Computed values

compound	space group	method	volume [Å³/atom]	experiment
SnAuSc	P6$_{3}$mc	r2SCAN meta-GGA	21	SnAuSc (F-43m): volume 22.04 Å³/atom (diffraction)
V$_{2}$Br$_{5}$Cl	P1	r2SCAN+U+rVV10	27	-
TiNS4	P-1	r2SCAN+rVV10	22	-
Pt$_{2}$HfB	P6$_{2}$22	r2SCAN meta-GGA	15	-
CrNaRb$_{2}$Cl$_{6}$	Fm$\bar{3}$m	r2SCAN+U	26	-
K3BS3	R3m	r2SCAN meta-GGA	30	K3BS3 (P21/c): volume 25.76 Å³/atom (diffraction)
NbFe$_{2}$NiO$_{6}$	R3	r2SCAN meta-GGA	10	-
RbCr4O8	I4/m	r2SCAN meta-GGA	11	RbCr4O8 (C2/m): volume 11.02 Å³/atom (diffraction)